With GGA-PBE, we obtain for GaSb a formation energy from the elements of -0.2 eV/atom. Experiment gives it a formation enthalpy of -44 kJ/mol, or -0.228 eV/atom (zincblende, 298 K).

With GGA-PBEsol, we obtain for Ga$_3$AlN$_4$ (11$\bar{2}$0) [P3m1] (7.9 Å film) an IP of 5.8 eV.

With PW91, we obtain for the (010) surface of PbZnS2 [Cm] (7.6 Å film) (remark: doubtful: the cells may differ in a second way, such as a distortion that only some of them made, so their differences needn't come from the stated change) a calculated E$_g$^dir of 2.122 eV.

Calculations on HfPt$_2$Se$_5$Te (0 1 0) [Cm] (3.8 Å film) with r²SCAN yield an IP of 5.6 eV.

With HSE06@PBE, we obtain for ZrHf$_2$O$_6$ [C222] a calculated E$_{gap}$ of 6.1 eV.

With GGA-PBE, we obtain for Ga3AlS6 [Cm] a formation energy from the elements of -0.7 eV/atom.

Calculations on a Ge atom occupying a P lattice site in ZnSnP$_2$ [P$\bar{4}$m2] (1 in 16) with r2SCAN+D3(BJ) yield a ΔE$_{sub}$ of 1.4 eV.

Calculations on C49-TiSi$_2$ (1 0 0) (7.0 Å film) with LDA yield a work function of 4.5 eV. As measured, TiSi2 (Fddd) has a work function of 4 eV (approximate mid-value of reported values).

Calculations on a sheet of Cr2F3Cl3 [R3] (1 layer) with rev-vdW-DF2 (remark: doubtful) yield an IP of 6.5 eV.

With GGA-PBE, we obtain for CdHg$_2$SeTe$_2$ (11$\bar{2}$0) [P3m1] (9.2 Å film) an E$_{vac}$ − E$_{CBM}$ of 4.4 eV.

With GGA-PBE, we obtain for ZrTaC$_2$ (1 1 0) [P4/mmm] (4.6 Å film) a work function of 3.1 eV.

Calculations on alpha-quartz SiO$_2$ (0001) (9.1 Å film) with r²SCAN yield an E$_{vac}$ − E$_{CBM}$ of 4.3 eV. Experimentally, SiO2 (phase not stated) has an electron affinity of 0.9 eV.

Calculations on Ga$_2$Al$_3$As$_4$Sb (11$\bar{2}$0) [R3m] (8.2 Å film) with PET-OMAD-S (machine-learned potential) yield a surface energy γ of 0.6 J/m².

With GGA-PBE, we obtain for MoP [P-6m2] a cell volume per atom of 15 A^3/atom. Experimentally, it has a volume of 14.35 Å³/atom (diffraction).

Calculations on the (110) surface of rock-salt ScS [Fm-3m] (9.1 Å film) with optB86b-vdW (remark: doubtful: it includes the strain energy of another functional's geometry) yield a surface energy γ of 1.3 J/m².

Calculations on PtNiSi$_2$ (0 1 0) [Pmc2$_1$] (11.7 Å film) with GGA-PBE yield a mean NN distance of 2.336 Å, a slab thickness between the outermost nuclei of 10.43 Å and a closest atom–atom distance of 2.286 Å.

Calculations on a 2D slab of Sb$_2$SeTe$_2$ with HSE yield a calculated largest E$_g$ near the Fermi energy of 1.104 eV and a calculated HOMO-LUMO gap of 1.104 eV.

Calculations on Na$_2$Li$_4$MnCl$_8$ [I4/mmm] with MACE-MPA-0 (machine-learned potential) yield a Hill-averaged shear modulus G$_H$ of 13.15 GPa, a modulus of elasticity (Hill average) of 33.50 GPa, a highest Γ-point phonon frequency of the simulation cell of 311.3 1/cm, an excess enthalpy over a mechanical mixture of Fm$\bar{3}$m Na$_6$MnCl$_8$ and Fm$\bar{3}$m Li$_6$MnCl$_8$ of 23.27 meV atom⁻¹, a Poisson's ratio (Voigt–Reuss–Hill average) of 0.274 and a longitudinal acoustic velocity (polycrystalline average) of 4.374 km/s.

With GGA-PBE, we obtain for Bi substituting for Sn in SnSiC2 [P63mc] (25% Bi) a calculated largest E$_g$ near the Fermi energy of 0.282 eV and a calculated HOMO-LUMO gap of 0.037 eV.

With r²SCAN, we obtain for ZnAsS (0 1 0) [Pnma] (3.7 Å film) an E$_{vac}$ − E$_{CBM}$ of 4.0 eV.

With SevenNet-l3i5+D3(BJ) (machine-learned potential), we obtain for In3PAs2 [C2] a cell volume per atom of 28 A^3/atom.

With PET-OMat-S+D3(BJ) (machine-learned potential), we obtain for perovskite RbMnF$_3$ [Pm$\bar{3}$m] (remark: not the ground state) a Hill-averaged shear modulus G$_H$ of 30.30 GPa, a modulus of elasticity (Hill average) of 78.08 GPa, an elastic stiffness coefficient c$_{11}$ of 109.8 GPa, an elastic stiffness coefficient c$_{12}$ of 37.33 GPa, an elastic stiffness coefficient c$_{44}$ of 26.88 GPa and a Poisson's ratio (Voigt–Reuss–Hill average) of 0.288. In the lab, it shows a shear modulus of 34.1 GPa, a C11 of 117.4 GPa (single crystal, 300 K, sound velocity), a C12 of 42.1 GPa (single crystal, 298 K, adiabatic), a C44 of 31.9 GPa (at 300 K, by continuous-wave ultrasonic transmission) and a Poisson's ratio of 0.283 (cubic perovskite, 295 K, Hill average of single-crystal elastic constants, ultrasonic pulse).

Calculations on InGa$_3$O$_6$ [R3] with GGA-PBEsol yield a static ε$_r$ of 15.

With GGA-PBE, we obtain for wurtzite InP (10$\bar{1}$0) [P6$_3$mc] (3.6 Å film) a mean NN distance of 2.515 Å, a slab thickness between the outermost nuclei of 1.846 Å and a closest atom–atom distance of 2.515 Å.